DFT results

r²SCAN+D3(BJ) run on Zr3S2Se2Te2 (space group P-3m1), -1% biaxial strain in the (0001) plane finished: computed band gap = 0.00 eV
r²SCAN+SOC run on Ag2TcFCl5 (space group I4mm), on the lattice of K2TcFCl5 finished: computed band gap = 0.00 eV
HISS+SOC run on Hf4MoGa (space group P4/mcc), on the lattice of Hf4FeGa finished: computed band gap = 0.00 eV
HSE06+D3 run on C4H20Cl6Ir2O6 (space group P-1) finished: computed band gap = 3.73 eV
HSE06 run on Hf2V3Rh (space group R-3m), -0.5% biaxial strain in the (0001) plane finished: computed band gap = 0.00 eV
PBEsol run on A15 Nb3Ir, +1% uniaxial strain along [111], other dimensions held finished: computed band gap = 0.00 eV [measured: unstrained Nb3Ir (Pm-3n): band gap = 0 eV (a metal, no gap)]
HISS run on TaW3S4Se4 (space group Imm2), -2.4% biaxial strain in the (010) plane, other dimensions held finished: computed band gap = 0.00 eV
HSE06 run on LaHfPO6 (space group P312) finished: computed band gap = 5.08 eV
BEEF-vdW run on NiIrGe2 (space group P21/c) finished: computed band gap = 0.00 eV
HSE06 run on La2NiO4 (space group I4/mmm), +1.5% uniaxial strain along [001] (remark: not the ground state; doubtful) finished: computed band gap = 0.95 eV [measured: unstrained La2NiO4 (K2NiF4 type, I4/mmm): band gap = 4.0 eV]
HSE06 run on UPO (space group P4/nmm) (remark: doubtful) finished: computed band gap = 0.00 eV
HSE06 run on barium indium oxide (Ba2In2O5) (space group Ima2), +1% biaxial strain in the (001) plane, other dimensions held finished: computed band gap = 2.13 eV [measured: Ba2In2O5 (Ima2): optical gap = 2.94 eV (at an unstated temperature, by diffuse reflectance spectroscopy, on a polycrystal)]
LDA run on actinium sesquioxide (Ac2O3) (space group P-3m1), -3% biaxial strain in the (0001) plane finished: computed band gap = 3.28 eV
B1WC run on Li3CeSb2 (space group P-3m1), +1.2% shear strain between [11-20] and [1-100] finished: computed band gap = 0.50 eV
HSE06 run on Sc4PdPt2Ga (space group R-3m) finished: computed band gap = 0.00 eV
evGW0@r²SCAN run on foordite (Nb2SnO6) finished: computed band gap = 3.31 eV [measured: band gap = 2.4 eV]
HSE06 run on Cu2InBSe4 (space group C2) finished: computed band gap = 1.75 eV
vdW-DF2 run on MoAg4 (space group I4/m), on the lattice of MoPd4 finished: computed band gap = 0.00 eV
r2SCAN run on ordered Mo0.5W0.5O3 (space group P4mm) finished: computed band gap = 0.47 eV
r2SCAN run on ordered Al2Sn0.5Ge0.5Te (space group I-4), -1.2% uniaxial strain along [110] finished: computed band gap = 1.19 eV
LAK run on ScTiRu6B (space group I-4m2) finished: computed band gap = 0.00 eV
r²SCAN+D3(BJ) run on SiS (space group Cmc21) (remark: doubtful: the cells may differ in a second way, such as a distortion that only some of them made, so their differences needn't come from the stated change) finished: computed band gap = 0.21 eV
HSE06 run on Na5CuN2 (space group I4/mmm), at 2 GPa (remark: doubtful) finished: computed band gap = 0.23 eV
HSE06+D3 run on H6SeSBr2 (space group R3m), -0.5% biaxial strain in the (0001) plane finished: computed band gap = 5.44 eV